Simulation summary

* CoTi3 (space group P4/mmm): PET-OMat-S (machine-learned potential) heat of formation -0.2 eV per atom
* YScGa2N4 (space group P4mm): r2SCAN meta-GGA heat of formation -1.1 eV per atom
* WTiC2 (space group P-4m2): DFT (PBEsol) heat of formation 0.1 eV per atom
* BePd2 (space group I4/mmm): PET-OMAD-S (machine-learned potential) heat of formation -0.5 eV per atom
* CdZn2Te3 (space group I-4m2): PET-OMat-S (machine-learned potential) heat of formation -0.5 eV per atom
* NaCl-type ScBi: DFT-LDA heat of formation -0.8 eV per atom
* PtCu2 (space group I4/mmm): r2SCAN meta-GGA heat of formation -0.1 eV per atom
* HfRuPtSi2 (space group I-4m2): DFT (PBE) heat of formation -0.8 eV per atom
* Sr2N (space group R-3m): r2SCAN meta-GGA heat of formation -0.7 eV per atom
* B2 ScPt (space group Pm-3m): MACE-MPA-0 (machine-learned potential) heat of formation -1.2 eV per atom [experiment: formation enthalpy -209.6 kJ/mol]
* InGaN2 (space group R3m): PET-OMAD-S (machine-learned potential) heat of formation -0.2 eV per atom
* TiSi2C3 (space group P3m1): PET-OMat-S (machine-learned potential) heat of formation -0.1 eV per atom
* CuAuSn (space group I4/mmm): DFT (PBE) heat of formation -0.1 eV per atom
* NiCuAl2 (space group P4/mmm): DFT (PBE) heat of formation -0.4 eV per atom
* AlHfC2 (space group P-6m2): DFT (PBE) heat of formation 0.0 eV per atom
* AuGaO2 (space group R-3m): DFT (PBEsol) heat of formation -1.2 eV per atom
* AlBNP (space group P3m1): DFT (PBEsol) heat of formation -0.8 eV per atom
* HfWSi (space group P3m1): DFT (PBE) heat of formation 0.0 eV per atom
* ScP2 (space group P6/mmm): revPBE heat of formation -0.5 eV per atom
* CuSn3 (space group P4/mmm): DFT (PBE) heat of formation 0.1 eV per atom
* HfMoC (space group R3m): DFT-LDA heat of formation -0.4 eV per atom
* LiCu2Ge (space group Fm-3m): DFT (PBEsol) heat of formation -0.2 eV per atom
* PbZn2S2Se (space group I-4m2): PET-OMat-S (machine-learned potential) heat of formation -0.6 eV per atom
* rutile-type OsO2: PW91 heat of formation -1.0 eV per atom [experiment: formation enthalpy -70.4 kcal/mol, or -1.02 eV/atom (298 K)]
* Ru2Al3 (space group I4/mmm): PET-OMat-S (machine-learned potential) heat of formation -0.7 eV per atom
* ScPb3Se4 (space group Pm-3m): DFT (PBEsol) heat of formation -0.7 eV per atom
* AuPd2Sn (space group P-6m2): DFT (PBEsol) (remark: doubtful: it relaxed to a cell whose proportions differ from the given one's by over 8%) heat of formation -0.2 eV per atom
* HfZrSiN3 (space group I4mm): DFT (PBE) (remark: doubtful: it includes the strain energy of another functional's geometry) heat of formation -1.2 eV per atom
* TiSiC2 (space group P-4m2): MACE-MPA-0 (machine-learned potential) heat of formation -0.1 eV per atom
* MgAgAs-type TiPtGe: DFT (PBEsol) heat of formation -0.9 eV per atom
* Pd2CuIn (space group P-6m2): PET-OMAD-S (machine-learned potential) heat of formation -0.1 eV per atom
* ilmenite-type CdSnO3: DFT (PBEsol) heat of formation -1.5 eV per atom